Simulation summary

C, freestanding sheet by SCC-DFTB+LJ (tight binding) -> minimum optical phonon frequency ω_min at the Γ point (imaginary modes negative) 785.3 cm-1
CaF2-type CoSi₂, at p = 1.5 GPa by LAK -> computed bandgap energy 0.0 eV
zinc cadmium oxide (ZnCd₃O₄) [P4̄3m, #215], (111)-plane biaxial strain: +1%, cell clamped out of plane by DFT-PBE -> strain energy per atom 1.864 meV atom⁻¹
wurtzite ZnS [P63mc], -3.6% biaxial strain in the (11-20) plane, other dimensions held by DFT-PBEsol -> computed E_g^dir 2.237 eV; vs observed: unstrained ZnS (2H, P63mc): band gap = 3.91 eV (2 K, gap at Gamma)
N4 Si2 Ti1 [I4̄2d, #122] by mBJ -> computed bandgap energy 2.7 eV
1T-TaS2 [P-3m1] by PBE+D3(BJ) -> resistivity–mean free path product in the basal plane 9.660 10⁻¹⁶ Ω m², ρλ product along [001] 33.95 10⁻¹⁶ Ω m²
CuCo3 [R-3m] by EAM (force field) -> Hill-averaged shear modulus G_H 60.85 GPa, isotropic Young's modulus in the Voigt–Reuss–Hill (VRH) scheme 161.7 GPa, c11 267.4 GPa, c12 116.5 GPa, c13 90.18 GPa, c33 283.2 GPa
C1 N1 Ta1 Zr1 [P3m1, #156], uniaxial strain ε = +2.4% along [11̄00] by WC -> computed bandgap energy 0.0 eV
H2 Na2 O1 S1 [Pm, #6], +1.6% strain along the [001] axis, no transverse cell relaxation by DFT-r2SCAN -> computed bandgap energy 3.7 eV
cubic BaCl2 [Fm-3m] by DFT (LDA) -> directionally averaged hole effective mass (harmonic mean) 1.035 mₑ
titanium platinum selenide (TiPtSe₄) [P3̄m1, #164] by DFT-PBE -> electronic density of states near the Fermi level (within about 0.2 eV) 0.280 states/eV per atom
Al2 Cs2 O3 S1 [R3̄m, #166], (0001)-plane biaxial strain: +1.5%, cell clamped out of plane by DFT (LDA) -> directionally averaged hole effective mass (harmonic mean) 1.820 mₑ
Li2Ga [Cmcm], +0.5% biaxial strain in the (010) plane by DFT-PBEsol -> V/N 15 Å^3/atom; vs observed: unstrained Li2Ga (Cmcm): volume = 15.83 Å³/atom (diffraction)
bcc Sb by PBE+D3(BJ) (remark: doubtful) -> electronic density of states near the Fermi level (within about 0.4 eV) 0.602 states/eV per atom
defect chalcopyrite CdGa2Se4 [I-4], +1% biaxial strain in the (110) plane by HSE06@PBE -> computed bandgap energy 2.2 eV; vs observed: unstrained CdGa2Se4 (I-4): band gap = 2.43 eV (single crystal, photoelectric measurements)
BiPb2TaO6 [C2/m] by mBJ -> computed E_g^dir 3.196 eV
gallium aluminum nitride (GaAlN₂) [Pmn2₁, #31] by DFT (LDA) -> computed bandgap energy 3.0 eV
sodium copper hafnium selenide (NaCuHfSe₃) [Pnma, #62] by DFT-PBEsol -> unit cell dimension a 13.46 Å, unit-cell parameter b 3.795 Å, length of lattice vector c 10.15 Å, D_calc 6.430 g/cm³, average nearest-neighbor distance 2.593 Å, shortest bond length from Se to its first coordination sphere 2.420 Å; vs observed: a = 13.46, b = 3.828, c = 10.247 Å (diffraction, on the paper's own axes)
zirconium tantalum silicide (ZrTaSi₄) [C2/m, #12] by DFT-r2SCAN -> E_f -0.4 eV per atom
In2 N1 Sb1 [R3m, #160] by DFT-PBEsol (remark: doubtful) -> average Fermi velocity 5.201 10⁵ m/s
Ge1 Hf1 Si3 Ta1 [Cm, #8] by DFT-PBEsol -> E_f -0.4 eV per atom
Pd-Fe compound PdFe [Pm3̄m, #221] by PW91 (remark: not the ground state; doubtful: it includes the strain energy of another functional's geometry) -> E_f 0.1 eV per atom
C1 Ca2 O6 Si1 [R32, #155], +1.2% (0001) biaxial strain by DFT-PBE -> (0001) out-of-plane strain -1.321 %
Ge1 O4 Si1 [P4̄2₁m, #113], uniaxial strain ε = +1.5% along [001] by DFT-PBEsol -> average lateral strain -0.486 %
rutile SnO2 [P42/mnm], +2% biaxial strain in the (001) plane by PBE+D3(BJ) -> strain energy per atom 7.828 meV atom⁻¹, average of the two in-plane principal stresses (tension taken as positive) 4.805 GPa
AuInSn [P3m1] by TPSS (remark: doubtful: it includes the strain energy of another functional's geometry) -> E_f -0.1 eV per atom
barium titanium hafnium oxide (BaTi₂HfO₆) [R32, #155], at p = 6 GPa by BLYP -> net magnetic moment μ 0.1 Bohr magnetons per atom
O6 Si2 Sn1 [C2, #5] by mBJ -> CBM effective mass 0.80 mₑ
Ge1 Se1 [P6₃mc, #186] by GW (G0W0@PBEsol) -> computed bandgap energy 1.2 eV; vs observed: Ge1 Se1 (Pnma): band gap = 1.08 eV (powder, optical reflectance)
C5 Si3 Ti2 [P3m1, #156], uniaxial strain ε = -0.5% along [0001] by DFT-r2SCAN -> computed bandgap energy 1.5 eV
VNbC2 [Fd-3m] by DFT-PBEsol -> E_f -0.5 eV per atom
zinc blende SnC by r2SCANh -> computed E_g^dir 1.575 eV